First-principles data

At the r2SCAN level, L10 TiGa (P4/mmm) shows a plasma energy of 5.1 eV, a root mean square Fermi speed of 0.50 ×10⁶ m/s, a coupling weighted logarithmic mean phonon energy of 21 meV, a coupling weighted root mean square phonon energy of 24 meV, a lambda times mean square phonon energy of 200 meV² and a phonon energy below which half of lambda lies of 22 meV.
According to r2SCAN, Cu7Ag (P4/mmm) has a plasma energy of 8.7 eV, a root mean square Fermi speed of 1.12 ×10⁶ m/s, a states of both spins at Fermi level of 0.28 per eV per atom, an electron phonon coupling lambda of 0.15, a transport electron phonon coupling of 0.15 and a phonon energy below which half of the transport coupling lies of 17 meV.
According to r2SCAN, τ-boride B6Ni21Zr2 has a plasma energy of 3.1 eV, a root mean square Fermi speed of 0.23 ×10⁶ m/s, a coupling weighted logarithmic mean phonon energy of 25 meV, a coupling weighted root mean square phonon energy of 32 meV, a lambda times mean square phonon energy of 250 meV² and a phonon energy below which half of lambda lies of 23 meV.
According to PBEsol + SOC, HfTa2 (P63/mmc) has a plasma energy (a) of 3.2 eV and a plasma energy (c) of 2.4 eV.
At the PBEsol + SOC level, Al2PdPt3Y2 (P3m1) shows a plasma energy of 4.3 eV, a root mean square Fermi speed of 0.49 ×10⁶ m/s, a coupling weighted logarithmic mean phonon energy of 14 meV, a coupling weighted root mean square phonon energy of 18 meV, a lambda times mean square phonon energy of 110 meV² and a phonon energy below which half of lambda lies of 14 meV.
At the r2SCAN level, Au3TiTe4 (P-43m) shows a plasma energy of 2.5 eV, a root mean square Fermi speed of 0.31 ×10⁶ m/s, a states of both spins at Fermi level of 0.72 per eV per atom, an electron phonon coupling lambda of 0.75, a transport electron phonon coupling of 0.74 and a phonon energy below which half of the transport coupling lies of 5.4 meV.
According to PBEsol + SOC, AuCa3Ge2In3 (P-62m) has a plasma energy of 2.9 eV, a root mean square Fermi speed of 0.62 ×10⁶ m/s, a states of both spins at Fermi level of 0.19 per eV per atom, an electron phonon coupling lambda of 0.17, a transport electron phonon coupling of 0.17 and a phonon energy below which half of the transport coupling lies of 13 meV.
According to PBEsol + SOC, ScSn2YZn2 (P63/mmc) has a plasma energy (a) of 2.9 eV and a plasma energy (c) of 2.3 eV.
At the PBEsol + SOC level, Al2Pt5Y (I4/mmm) shows a plasma energy of 3.8 eV, a root mean square Fermi speed of 0.65 ×10⁶ m/s, a coupling weighted logarithmic mean phonon energy of 12 meV, a coupling weighted root mean square phonon energy of 17 meV, a lambda times mean square phonon energy of 46 meV² and a phonon energy below which half of lambda lies of 12 meV.
According to r2SCAN, Pt6CuGa (Fm-3m) has a plasma energy of 4.8 eV, a root mean square Fermi speed of 0.34 ×10⁶ m/s, a states of both spins at Fermi level of 1.13 per eV per atom, an electron phonon coupling lambda of 0.69, a transport electron phonon coupling of 0.74 and a phonon energy below which half of the transport coupling lies of 11 meV.
According to r2SCAN, C3OSe4Y8 (R-3m) has a plasma energy of 3.4 eV, a root mean square Fermi speed of 0.58 ×10⁶ m/s, a states of both spins at Fermi level of 0.26 per eV per atom, an electron phonon coupling lambda of 0.32, a transport electron phonon coupling of 0.39 and a phonon energy below which half of the transport coupling lies of 22 meV.
At the PBEsol + SOC level, Ge3Hf5 (P63/mcm) shows a plasma energy of 2.9 eV, a root mean square Fermi speed of 0.40 ×10⁶ m/s, a states of both spins at Fermi level of 0.37 per eV per atom, an electron phonon coupling lambda of 0.25, a transport electron phonon coupling of 0.27 and a phonon energy below which half of the transport coupling lies of 13 meV.
According to r2SCAN, Zr2Cd (I4/mmm) has a plasma energy of 4.2 eV, a root mean square Fermi speed of 0.41 ×10⁶ m/s, a states of both spins at Fermi level of 0.90 per eV per atom, an electron phonon coupling lambda of 0.66, a transport electron phonon coupling of 0.64 and a phonon energy below which half of the transport coupling lies of 15 meV.
At the r2SCAN level, BaIn9Ir2 (P6/mmm) shows a plasma energy of 2.8 eV, a root mean square Fermi speed of 0.69 ×10⁶ m/s, a states of both spins at Fermi level of 0.16 per eV per atom, an electron phonon coupling lambda of 0.23, a transport electron phonon coupling of 0.23 and a phonon energy below which half of the transport coupling lies of 8.2 meV.
At the PBEsol + SOC level, TiW3 (P4/mmm) shows a plasma energy of 6.8 eV, a root mean square Fermi speed of 0.57 ×10⁶ m/s, a states of both spins at Fermi level of 0.87 per eV per atom, an electron phonon coupling lambda of 0.41, a transport electron phonon coupling of 0.40 and a phonon energy below which half of the transport coupling lies of 19 meV.
According to r2SCAN, Mg12Nd (I4/mmm) has a plasma energy (a) of 3.6 eV and a plasma energy (c) of 5.5 eV.
According to r2SCAN, Ru5Si3 (Pbam) has a plasma energy (a) of 2.5 eV, a plasma energy (b) of 2.4 eV and a plasma energy (c) of 4.0 eV.
According to r2SCAN, BCuRh2 (Cmcm) has a plasma energy of 4.6 eV, a root mean square Fermi speed of 0.38 ×10⁶ m/s, a states of both spins at Fermi level of 0.67 per eV per atom, an electron phonon coupling lambda of 0.25, a transport electron phonon coupling of 0.27 and a phonon energy below which half of the transport coupling lies of 19 meV.
At the PBEsol + SOC level, BiPd (P63/mmc) shows a plasma energy of 6.0 eV, a root mean square Fermi speed of 0.78 ×10⁶ m/s, a states of both spins at Fermi level of 0.50 per eV per atom, an electron phonon coupling lambda of 0.45, a transport electron phonon coupling of 0.44 and a phonon energy below which half of the transport coupling lies of 8.9 meV.
According to PBEsol + SOC, Co3SnGe2 (P6/mmm) has a plasma energy of 5.0 eV, a root mean square Fermi speed of 0.62 ×10⁶ m/s, a states of both spins at Fermi level of 0.35 per eV per atom, an electron phonon coupling lambda of 0.25, a transport electron phonon coupling of 0.21 and a phonon energy below which half of the transport coupling lies of 15 meV.
According to r2SCAN, Cu2TiAl (Fm-3m) has a plasma energy of 4.9 eV, a root mean square Fermi speed of 0.55 ×10⁶ m/s, a states of both spins at Fermi level of 0.40 per eV per atom, an electron phonon coupling lambda of 0.28, a transport electron phonon coupling of 0.32 and a phonon energy below which half of the transport coupling lies of 14 meV.
At the r2SCAN level, 1T-PtTe2 shows a plasma energy of 3.5 eV, a root mean square Fermi speed of 0.58 ×10⁶ m/s, a states of both spins at Fermi level of 0.37 per eV per atom, an electron phonon coupling lambda of 0.34, a transport electron phonon coupling of 0.36 and a phonon energy below which half of the transport coupling lies of 13 meV. Measurements on PtTe2 (P-3m1) find a plasma energy of 3.43 eV (in the basal plane, 10 K, Drude-Lorentz fit to infrared conductivity).
At the r2SCAN level, AgCa2Si3 (Fmmm) shows a plasma energy of 1.9 eV, a root mean square Fermi speed of 0.49 ×10⁶ m/s, a states of both spins at Fermi level of 0.13 per eV per atom, an electron phonon coupling lambda of 0.14, a transport electron phonon coupling of 0.16 and a phonon energy below which half of the transport coupling lies of 18 meV.
At the r2SCAN level, LaRuGe3 (I4mm) shows a plasma energy (a) of 3.5 eV and a plasma energy (c) of 4.8 eV.
At the r2SCAN level, β-Sn shows a plasma energy of 9.1 eV, a root mean square Fermi speed of 1.40 ×10⁶ m/s, a states of both spins at Fermi level of 0.44 per eV per atom, an electron phonon coupling lambda of 0.78, a transport electron phonon coupling of 0.76 and a phonon energy below which half of the transport coupling lies of 9.9 meV. Experiment gives it an electron–phonon coupling constant of 0.6 (by McMillan's formula, inverted McMillan formula from Tc and the Debye temperature).
At the r2SCAN level, anticotunnite Mg2Si shows a plasma energy of 2.2 eV, a root mean square Fermi speed of 0.56 ×10⁶ m/s, a states of both spins at Fermi level of 0.12 per eV per atom, an electron phonon coupling lambda of 0.23, a transport electron phonon coupling of 0.26 and a phonon energy below which half of the transport coupling lies of 18 meV.
According to PBEsol + SOC, Al4Au3GaLa2 (P-4m2) has a plasma energy (a) of 5.0 eV and a plasma energy (c) of 2.9 eV.
According to PBEsol + SOC, B2Ir3Y (P6/mmm) has a plasma energy of 4.1 eV, a root mean square Fermi speed of 0.51 ×10⁶ m/s, a states of both spins at Fermi level of 0.32 per eV per atom, an electron phonon coupling lambda of 0.83, a transport electron phonon coupling of 0.91 and a phonon energy below which half of the transport coupling lies of 7.7 meV.
At the r2SCAN level, orthorhombic CMo2 shows a plasma energy of 4.7 eV, a root mean square Fermi speed of 0.44 ×10⁶ m/s, a coupling weighted logarithmic mean phonon energy of 23 meV, a coupling weighted root mean square phonon energy of 33 meV, a lambda times mean square phonon energy of 770 meV² and a phonon energy below which half of lambda lies of 21 meV.
At the r2SCAN level, W (Pm-3n) shows a plasma energy of 4.4 eV, a root mean square Fermi speed of 0.67 ×10⁶ m/s, a coupling weighted logarithmic mean phonon energy of 18 meV, a coupling weighted root mean square phonon energy of 20 meV, a lambda times mean square phonon energy of 87 meV² and a phonon energy below which half of lambda lies of 18 meV. In the lab, W (Im-3m) shows a plasma energy of 6.41 eV (Drude fit by eye to infrared optical constants).
According to r2SCAN, CuPZr4 (P4/mcc) has a plasma energy of 3.1 eV, a root mean square Fermi speed of 0.32 ×10⁶ m/s, a states of both spins at Fermi level of 0.68 per eV per atom, an electron phonon coupling lambda of 0.45, a transport electron phonon coupling of 0.49 and a phonon energy below which half of the transport coupling lies of 17 meV.
According to PBEsol + SOC, IPdTe (P42/mmc) has a plasma energy (a) of 1.3 eV and a plasma energy (c) of 6.3 eV.